Simulation summary

formula, functional, remark, lattice parameter a [Å], measured
Ni2SiO4 spinel, revPBE+D3, D3 may have made this false, 8.088, "a = 8.044 Å (single crystal, 296 K, single-crystal X-ray diffraction at 23 C)"